Calculations on B2 nickel monoaluminide with DFT-LDA yield an isotropic shear modulus of 84.6 GPa, an isotropic Young's modulus of 220 GPa, an isotropic Poisson's ratio of 0.304, an elastic constant C11 of 244 GPa, an elastic constant C12 of 159 GPa and an elastic constant C13 of 159 GPa. In the lab, NiAl (Pm-3m) shows a shear modulus of 70 GPa (single crystal, aggregate average of measured single-crystal constants), a Young's modulus of 184 GPa (293 K), a Poisson's ratio of 0.313 (polycrystal, 295 K), a C11 of 211.5 GPa (single crystal) and a C12 of 143.2 GPa (single crystal). Calculations on Sc2ZnS4 thiospinel with r2SCAN0 yield a formation energy of -2.0 eV per atom.